Simulation summary

Li5AgSe4 (C2/m) / SCAN / density of electronic states g(E) within roughly 0.2 eV on either side of the Fermi level 0.113 states/eV per atom
CuCoP (F4̄3m), on the lattice of CoCuAs / HSE06 / density of electronic states g(E) within roughly 0.2 eV on either side of the Fermi level 0.355 states/eV per atom / spin polarization around the Fermi energy -8.78 % / maximum site-projected spin moment 1.867 μ_B
ZnAuAgSiS₄ (I4̄) / r2SCAN / electron effective mass m* 0.20 m_0
Pt₇Rh₂ (Fmmm), on the lattice of Co2Pt7 / PET-OMat-S (machine-learned potential) / isotropic shear modulus μ (Hill approximation) 75.12 GPa / Hill-averaged Young's modulus 207.2 GPa / νH 0.379 / longitudinal sound speed in the polycrystalline material 4.431 km s⁻¹ / polycrystalline shear wave velocity 1.953 km s⁻¹ / elastic Debye temperature θD 267.8 K
Ni₃Al (trinickel aluminide) (Cmmm) / LDA / formation energy -0.4 eV atom⁻¹ [experiment: Ni3Al (L1_2, Pm-3m): formation enthalpy = -37.5 kcal/mol, or -0.407 eV/atom]
SnY₄SbS₂ (P2/m), -0.8% biaxial strain in the (010) plane / MACE-MPA-0 (machine-learned potential) / V/N 25 Å³ per atom
MgAgCd2Te4 (Ama2) / PBEsol / density of electronic states g(E) within roughly 0.4 eV on either side of the Fermi level 0.447 states/eV per atom / isotropic shear modulus μ (Hill approximation) 8.91 GPa / Hill-averaged Young's modulus 24.95 GPa / νH 0.400 / longitudinal sound speed in the polycrystalline material 3.119 km s⁻¹ / polycrystalline shear wave velocity 1.276 km s⁻¹
Co₄Sb₄SeS₃ (R3) / SevenNet-0 (machine-learned potential) / incompressibility 105 GPa
LuNiC2 (P4/nmm) / r²SCAN+rVV10 / V/N 11 Å³ per atom
SrIr2Si2 (I4/mmm), +3% uniaxial strain along [100] / HSE06 / density of electronic states g(E) within roughly 0.2 eV on either side of the Fermi level 0.202 states/eV per atom
Mn₆BSi₂ (P6̄2m), spins alternating (0001) planes / PBEsol / magnetic moment 0.8 μB/atom
Rh₃RuZr₂Hf₂ (Cm) / AM05 / density of electronic states g(E) within roughly 0.4 eV on either side of the Fermi level 0.497 states/eV per atom
WTiO₅ (Pmc2₁) / PBEsol / lowest optical phonon frequency at Γ (imaginary shown as negative) 26.95 1/cm
Cs2NaNbOCl5 (I4mm) / r2SCAN / ρ 3.550 g/cm³ / nearest-neighbor distance averaged over all atoms 2.575 Å / unit-cell parameter a 7.472 Å / unit cell dimension c 9.633 Å / mean distance between the Cl site and its first-shell neighbors 2.579 Å
Ir₃FeTa₂ (Cmmm) / r²SCAN+rVV10 / calculated electronic band gap 0.0 eV
In₂B₃N₅ (I4̄m2), at 2 GPa / HSE06 (remark: doubtful) / direction-averaged hole mass mh (harmonic mean) 0.619 m_0
LaSH (P-6m2) / MACE-MPA-0 (machine-learned potential) (remark: without LO-TO splitting) / highest-frequency Γ mode without LO–TO splitting 1014 1/cm
HgPbSeTe (P2/m) / PBEsol / density of electronic states g(E) within roughly 0.2 eV on either side of the Fermi level 0.279 states/eV per atom
NaCl-type gallium telluride, at 4 GPa / MACE-MPA-0 (machine-learned potential) / V/N 24 Å³ per atom [experiment: GaTe (C2/m) at ambient pressure: volume = 29.94 Å³/atom (diffraction)]
Bi₂CoLa₄ (P2₁/m) / PBEsol+DMFT / largest local d moment surviving at long times in the paramagnet 0.057 μ_B / maximum equal-time d-shell moment 1.400 μ_B / quasiparticle mass renormalisation 1.033
Au₈Pd (I4/mmm) / PBEsol / calculated electronic band gap 0.0 eV
TiMnCrO6 (P312) / TASK (remark: not the ground state) / density of electronic states g(E) within roughly 0.2 eV on either side of the Fermi level 0.386 states/eV per atom / spin polarization around the Fermi energy 100 % / maximum site-projected spin moment 3.067 μ_B
Mo₅Ta₂ (I4/mmm) / LDA / formation energy -0.1 eV atom⁻¹
ZnZr₄Hf (P4/mmm) / WC / density of electronic states g(E) within roughly 0.2 eV on either side of the Fermi level 1.203 states/eV per atom